Calculated properties

According to PBE, antifluorite Li2Te (space group Fm-3m) (at 4.5 GPa) has a calculated bandgap energy of 2.30 eV.
According to GW (G0W0 from PBE), zinc-blende GaAs ([110]–[001] shear strain: +1.5%) has a calculated bandgap energy of 1.15 eV. Experiment gives unstrained GaAs (sphalerite, F-43m) a band gap of 1.43 eV (at Γ).
According to LDA, Cd1 O4 Sr3 (space group Pm-3m) has a calculated bandgap energy of 0.53 eV.
According to GW (G0W0 from PBE), cubic K3Sb (space group Fm-3m) has a calculated bandgap energy of 1.44 eV. In the lab, K3Sb (Fm-3m) shows a band gap of 1.4 eV (cubic, p-type photocathode).
At the PBE level, RuRh (space group P-3m1) shows a calculated bandgap energy of 0.00 eV.
At the PBEsol level, rutile SnO2 (space group P42/mnm) (-0.8% biaxial strain in the (001) plane) shows a calculated bandgap energy of 0.91 eV. Experimentally, unstrained SnO2 (P42/mnm) has a band gap of 3.6 eV (bulk).
At the rSCAN level, body-centered cubic Li shows a calculated bandgap energy of 0.00 eV. When it is measured, the band gap is 0 eV (bcc, a metal, no gap).
At the PBE0@PBE level, B2 P1 Sb1 (space group R3m) (uniaxially strained by -1.5% along [0001]) shows a calculated bandgap energy of 1.63 eV.
At the PBE0@PBE level, Sr3MgO4 (space group Pm-3m) shows a calculated bandgap energy of 4.38 eV.
At the GW (G0W0 from PBE) level, In1 N3 Sc2 (space group P-3m1) shows a calculated bandgap energy of 2.03 eV.
At the PW91 level, rock-salt BaS (space group Fm-3m) ((001)-plane biaxial strain: +1%, cell clamped out of plane) shows a calculated bandgap energy of 2.23 eV. Experiment gives unstrained BaS (NaCl type, Fm-3m) a band gap of 3.81 eV (single crystal, 2 K, indirect, X conduction band to Gamma valence band).
According to r2SCAN, AuIn2 (space group Fm-3m) (-0.5% uniaxial strain along [001]) has a calculated bandgap energy of 0.00 eV. When unstrained AuIn2 (Fm-3m) is measured, the band gap is 0 eV (a metal, no gap).
At the r2SCAN+D3(BJ) level, sphalerite-type CdTe (biaxially strained by +1.5% in the (111) plane) shows a calculated bandgap energy of 1.06 eV. Experimentally, unstrained CdTe (sphalerite, F-43m) has a band gap of 1.5 eV (at Γ).
At the GW (G0W0 from PBE) level, griceite (LiF) shows a calculated bandgap energy of 13.67 eV. Experimentally, it has a band gap of 13.6 eV (direct, at zone centre).
At the WC level, C1 N1 Ta1 Ti1 (space group P4/mmm) shows a calculated bandgap energy of 0.00 eV.
At the HSE06@PBE level, Al2 As1 Ga1 P2 (space group I-4m2) shows a calculated bandgap energy of 2.19 eV.
According to BLYP, B2 IrAl (space group Pm-3m) has a calculated bandgap energy of 0.00 eV.
At the PBEsol level, NaTaN2 (space group R-3m) shows a calculated bandgap energy of 1.23 eV.
According to HSE06@PBE, antifluorite Li2Se (uniaxially strained by +1% along [111]) has a calculated bandgap energy of 3.77 eV.
According to r2SCAN+rVV10, hexagonal PdTe has a calculated bandgap energy of 0.00 eV. Measurements on it find a band gap of 0 eV (a metal, no gap).
According to PBE+D3(BJ), C2 Cd1 O6 Zn1 (space group R-3) has a calculated bandgap energy of 3.31 eV.
According to PBE+rVV10L, Hf1 N3 Nb1 Ta1 (space group I4mm) has a calculated bandgap energy of 0.00 eV.
According to HSE06@PBE, C2 Ca1 (space group I4/mmm) has a calculated bandgap energy of 2.42 eV.
According to GW (G0W0 from PBE), fluorite-type SrCl2 (space group Fm-3m) (biaxially strained by -1% in the (110) plane) has a calculated bandgap energy of 7.72 eV. In the lab, unstrained SrCl2 (Fm-3m) shows a band gap of 7.5 eV (Cl K and L2).